Within PBE+D3, LiH (Fm-3m) is found to have a volume per atom of 7.5 Å³/atom. As measured, LiH (Fm-3m) has a volume of 8.16 Å³/atom (diffraction). An atomically thin sheet of ordered Ge0.25Sn0.75O was studied in PBEsol, where its formation energy from the elements equals -1.18 eV per atom. monoclinic ordered In0.75Ga0.25S (No. 6) (on the lattice of In3GaSe4) was studied in HSE06@PBE, where its calculated Eg^dir equals 1.205 eV. Within rev-vdW-DF2, trigonal SiC (silicon carbide) (No. 156) (at 1 GPa) is found to have a unit-cell parameter a of 2.789 angstrom, a c-axis lattice parameter of 9.752 angstrom, a ρ of 3.040 g/cm^3, a ⟨dNN⟩ of 1.791 angstrom, a shortest Si–neighbor distance in the first coordination shell of 1.765 angstrom and a longest Si–neighbour distance in the first coordination sphere of 1.977 angstrom. In the lab, SiC (phase not stated) at ambient pressure shows a density of 3.2 g/cm³ (fibre). Within PBE, tetragonal TaTiBa2O6 (No. 123) (+2% biaxial strain in the (001) plane) is found to have a lattice strain perpendicular to the (001) planes of -1.271 %. Within LDA, trigonal VScS2Se2 (No. 156) is found to have a total magnetic moment per atom of 0.13 μ_B/atom. cubic ordered AlSb0.25As0.75 (No. 215) was studied in PET-OMAD-S (machine-learned potential), where its Vickers hardness HV from an empirical formula equals 5.161 GPa, its vL (polycrystal) equals 5.277 km s⁻¹, its transverse sound velocity vt of the polycrystalline aggregate equals 2.972 km s⁻¹ and its θD^el equals 339.5 K. Within SevenNet-l3i5 (machine-learned potential), rhombohedral ordered AlP0.5As0.5 (No. 160) (-1% biaxial strain in the (0001) plane) is found to have a volume per atom of 21.7 Å³/atom. beta-Si3N4 (P63/m) (+1.5% uniaxial strain along [11-20]) was studied in MACE-MPA-0+D3(BJ) (machine-learned potential), where its ΔE vs. the undeformed cell equals 2.431 meV per atom and its uniaxial tensile stress (negative in compression) equals 5.026 GPa. tetragonal Zr2CaBaO6 (No. 121) was studied in r2SCANh, where its calculated electronic band gap equals 5.15 eV. trigonal CrZrHfN3 (No. 156) was studied in MACE-MPA-0 (machine-learned potential), where its elastic stiffness c44 equals 112.7 GPa, its ν_VRH equals 0.291, its vL (polycrystal) equals 6.361 km s⁻¹, its transverse sound velocity vt of the polycrystalline aggregate equals 3.452 km s⁻¹ and its θD^el equals 520.5 K. An atomically thin sheet of CoBrCl (+1% biaxial strain in its plane) was studied in MACE-MPA-0 (machine-learned potential) (remark: without LO-TO splitting), where its highest-frequency Γ mode without LO–TO splitting equals 197 cm^-1. Within PBEsol, an atomically thin sheet of ZrNbS2Te2 (+2.4% biaxial strain in its plane) is found to have a workfunction of 4.80 eV. Within PBE, C15b SnCu4Mg is found to have a unit-cell parameter a of 7.088 angstrom, a ρ of 7.410 g/cm^3, a ⟨dNN⟩ of 2.643 angstrom, a shortest Cu–neighbor distance in the first coordination shell of 2.495 angstrom and a longest Cu–neighbour distance in the first coordination sphere of 2.517 angstrom. Measurements on it find a = 7.044 Å (cubic, ordered Cu2Mg (C15) type, X-ray diffraction). Within PBEsol, monoclinic Al6AsSb5 (No. 6) is found to have a ρ of 4.149 g/cm^3, a ⟨dNN⟩ of 2.601 angstrom, a unit-cell parameter a of 7.451 angstrom, a unit-cell edge length b of 4.309 angstrom, a c-axis lattice parameter of 10.54 angstrom and a lattice parameter β (conventional cell) of 90.07 degrees. Within LDA, stishovite (silica) (remark: doubtful: it includes the strain energy of another functional's geometry) is found to have a total-energy difference E − E_P3221 of 1.86 meV per atom. cubic strontium hafnate (No. 221) (+0.8% uniaxial strain along [110]) was studied in HSE06@PBE, where its calculated Eg^dir equals 5.797 eV. In experiments on SrHfO3 (Pnma), the band gap is 6.1 eV (film, spectroscopic ellipsometry). cubic perovskite yttrium orthoaluminate (No. 221) was studied in PBEsol, where its calculated Eg^dir equals 3.396 eV. Within PET-MAD-S 1.6 (machine-learned potential), Pb2SSe (R-3m) is found to have a lowest zone-center optical phonon frequency (negative if imaginary) of 45.90 cm^-1. orthorhombic Pd2Ge (No. 62) was studied in PET-OMat-S (machine-learned potential) (remark: doubtful: it relaxed to a cell whose proportions differ from the given one's by over 8%), where its volume per atom equals 15.5 Å³/atom. Within LDA, cubic NiCoCu2 (No. 225) (at 6 GPa) is found to have a calculated electronic band gap of 0.00 eV. tetragonal MnCo4Fe5 (No. 123) was studied in LDA, where its average DOS within approximately ±0.2 eV of the Fermi level equals 1.118 states/eV per atom, its DOS spin polarization near EF equals -34.82 % and its maximum local spin moment equals 2.571 Bohr magnetons. Within PBE, tetragonal Al3NiRu (No. 107) is found to have a volume per atom of 13.4 Å³/atom. tetragonal MoVHf2N4 (No. 99) was studied in PBE (remark: not the ground state), where its total magnetic moment per atom equals 0.11 μ_B/atom. Within PBEsol, tetragonal PbZrBa2O6 (No. 123) (-3% biaxial strain in the (001) plane) (remark: doubtful: the gap is so narrow that the bands may be inverted) is found to have an effective mass of electrons of 0.17 m_e. zabuyelite (lithium carbonate) (No. 15) (+2.4% biaxial strain in the (001) plane, other dimensions held) was studied in HSE06@PBE, where its calculated electronic band gap equals 7.16 eV. Experiment gives unstrained Li2CO3 (C2/c) an optical gap of 7.5 eV (roughly, between 7.1 and 7.6 eV by the onset's assumed shape, at 295 K, by reflection electron energy loss spectroscopy). Within PBEsol, rhombohedral FePO3 (No. 160) (-1.5% biaxial strain in the (0001) plane) is found to have a total magnetic moment per atom of 0.00 μ_B/atom. trigonal ordered Cd0.5Hg0.5Te (No. 156) (+1.2% uniaxial strain along [1-100]) was studied in PBE, where its volume per atom equals 36.8 Å³/atom. rhombohedral ordered Hg0.5Zn0.5Se (No. 160) (+0.8% biaxial strain in the (11-20) plane) was studied in PBE, where its unit-cell parameter a equals 4.246 angstrom, its c-axis lattice parameter equals 21.07 angstrom, its ρ equals 6.470 g/cm^3, its ⟨dNN⟩ equals 2.547 angstrom, its shortest Hg–neighbor distance in the first coordination shell equals 2.679 angstrom and its longest Hg–neighbour distance in the first coordination sphere equals 2.690 angstrom. rhombohedral AuCuO2 (No. 166) was studied in r²SCAN, where its formation energy from the elements equals -0.05 eV per atom. Within LDA, trigonal NbTaTiC3 (No. 164) (at 8 GPa) is found to have an average DOS within approximately ±0.4 eV of the Fermi level of 0.307 states/eV per atom. Within PBE+D3(BJ), hexagonal VHfS4 (No. 187) (spins alternating (10-10) planes) is found to have a total magnetic moment per atom of 0.00 μ_B/atom.